Simulation summary

ZrLi2TeO6 (space group R3, #146) by LDA -> computed Eg (direct) 3.661 eV
Mg2CaSb2 (space group P-3m1, #164) by GW (G₀W₀@PBEsol) -> computed Eg (direct) 1.992 eV
SnSi2O6 (space group C2/c, #15), +0.5% biaxial strain in the (100) plane by HSE06@PBE -> computed Eg (direct) 5.196 eV
GeS (space group P63mc), at 2 GPa by PBE -> computed Eg (direct) 0.717 eV [experimental value: GeS (Pnma) at ambient pressure: smallest direct gap 1.59 eV (single crystal, 295 K, photoreflectance)]
B1 indium(III) nitride, at 10 GPa by SCAN -> computed Eg (direct) 1.750 eV [experimental value: InN (P63mc) at ambient pressure: band gap 0.7 eV (photoluminescence)]
Pb2GeS2Se (space group P3m1, #156) by WC -> computed Eg (direct) 0.428 eV
Sb2SeTe2, freestanding sheet, +1.6% biaxial strain in its plane by PBEsol -> computed Eg (direct) 0.806 eV
WSSe (space group P3m1, #156) by PBE+D3(BJ) -> computed Eg (direct) 0.996 eV [experimental value: WSSe (alloy, P63/mmc): optical gap 1.77 eV (1 layer, micro-photoluminescence peak)]
InSc6YN8 (space group C2/m, #12), at 6 GPa by PBE -> computed Eg (direct) 0.406 eV
tetragonal perovskite PTO by HSE03 -> computed Eg (direct) 3.279 eV
gallium(II) sulfide, freestanding sheet, -0.8% uniaxial strain in its plane, at right angles to a shortest lattice vector by revPBE+D3(BJ) -> computed Eg (direct) 2.888 eV
AgTlI2 (space group I4/mcm), +0.5% biaxial strain in the (001) plane by AM05 -> computed Eg (direct) 1.262 eV
In2AlP3 (space group P3m1) by r²SCAN -> computed Eg (direct) 1.752 eV
CdGe2I6 (space group P-3m1, #164) by optB88-vdW -> computed Eg (direct) 2.171 eV
SnGe3O8 (space group Cmmm, #65), -3% uniaxial strain along [001] by PBE0@PBE -> computed Eg (direct) 3.632 eV
Na2BaMgP2O8 (space group P-3) by HSE06@PBE -> computed Eg (direct) 7.072 eV
BeHg2SeTe2 (space group I-4m2, #119) by HSE06 -> computed Eg (direct) 0.622 eV
calcium metatantalate (space group P42/mnm, #136) by revPBE -> computed Eg (direct) 2.557 eV
AlCuC2O6 (space group R-3, #148) by BLYP -> computed Eg (direct) 1.599 eV
IGZO (space group R3m, #160), +2.4% biaxial strain in the (0001) plane, other dimensions held by SCAN -> computed Eg (direct) 1.485 eV [experimental value: unstrained InGaZnO4 (R-3m): band gap 3.27 eV (powder, optical gap)]
BiSbTe (space group P3m1, #156) by r²SCAN+D3(BJ) (remark: doubtful: the gap is so narrow that the bands may be crossed or inverted) -> computed Eg (direct) 0.228 eV
AlIn2P2As (space group P3m1, #156), on the lattice of Ga2AlP2As by PBE -> computed Eg (direct) 1.272 eV
AlGa4SbAs4 (space group I-4m2, #119) by PBE0 -> computed Eg (direct) 1.834 eV
yttrium niobate (space group P21/c, #14), +1.2% biaxial strain in the (001) plane by PBE -> computed Eg (direct) 2.128 eV [experimental value: unstrained YNbO4 (C2/c): optical gap 4.4 eV (luminescence excitation spectrum)]
Mo3WSe2Te6 (space group P3m1, #156), +3% biaxial strain in the (0001) plane by HSE06@PBE -> computed Eg (direct) 1.008 eV
Fe4LiNa3Se8 (space group P1, #1) by PBEsol -> computed Eg (direct) 0.451 eV
Mg2PCl (space group R3m), -1.2% biaxial strain in the (0001) plane by PBE -> computed Eg (direct) 0.238 eV
ZrHf3O8 (space group P-4m2, #115), +0.75% biaxial strain in the (100) plane by PBE0@PBE -> computed Eg (direct) 7.111 eV
tetragonal perovskite potassium niobium oxide, -0.8% biaxial strain in the (001) plane by PBE -> computed Eg (direct) 2.527 eV
RbLaTa2O7 (space group P4/mmm), +2% biaxial strain in the (110) plane by HSE06@PBE -> computed Eg (direct) 4.316 eV
chalcopyrite ZGP (space group I-42d, #122), +1.5% uniaxial strain along [001] by HSE06@PBE -> computed Eg (direct) 2.162 eV [experimental value: unstrained ZnGeP2 (chalcopyrite, I-42d): smallest direct gap 2.34 eV (298 K, at Gamma)]
In4Se3S (space group P3m1, #156), +4.5% shear strain between [11-20] and [0001] by PBE0@PBE -> computed Eg (direct) 1.820 eV